Pb5Sn2Se7 [Immm], Immm site ordering, fraction of unlike pairs = 43%; PET-OMAD-S (machine-learned potential); mean atomic volume 27.8 Å³ per atom
21R-SiC [R3m]; GFN1-xTB (tight binding); mean atomic volume 11.3 Å³ per atom [observed: SiC (P3m1): volume = 10.33 Å³/atom (diffraction)]
AgSnBi [I4mm]; rev-vdW-DF2; mean atomic volume 25.2 Å³ per atom
ordered Ga0.2Al0.8As0.8Sb0.2 [I-4m2]; r2SCAN; mean atomic volume 24.1 Å³ per atom
AuVF6 [R-3], +3% strain applied along the [0001] axis; PBEsol+U; mean atomic volume 13.1 Å³ per atom
BaAu2P4 [Fddd], at 4 GPa; r2SCAN; mean atomic volume 21.5 Å³ per atom [observed: BaAu2P4 (Fddd) at ambient pressure: volume = 22.54 Å³/atom (293 K, diffraction)]
Al4NAs3 [Pmm2]; BEEF-vdW; mean atomic volume 19.6 Å³ per atom
C2H2N6O4 [P2_1/c], external pressure of 4.5 GPa; HSE06+D3(BJ); mean atomic volume 9.3 Å³ per atom [observed: C2H2N6O4 (P21/c) at ambient pressure: volume = 11.47 Å³/atom (293 K, diffraction)]
Pt4Au3 [R3]; r2SCAN; mean atomic volume 16.2 Å³ per atom
Sr2FeNbO6 [C2/m], +1.2% strain applied along the [010] axis; PBEsol (remark: not the ground state); mean atomic volume 12.4 Å³ per atom
Zr3NiO [Cmcm]; PBEsol; mean atomic volume 15.6 Å³ per atom
ordered Zr0.5Ti0.5PdSi [R3m]; OFR2; mean atomic volume 17.4 Å³ per atom
YCo2In [P63/mmc]; PBEsol; mean atomic volume 17.0 Å³ per atom
Cd2SnSSe2 [P-3m1]; r2SCAN; mean atomic volume 23.5 Å³ per atom
GeSi5 [C222], +1.5% biaxial strain in the (001) plane; r2SCAN; mean atomic volume 20.9 Å³ per atom
Mg3Pt2In2 [R-3m]; r²SCAN+rVV10; mean atomic volume 19.0 Å³ per atom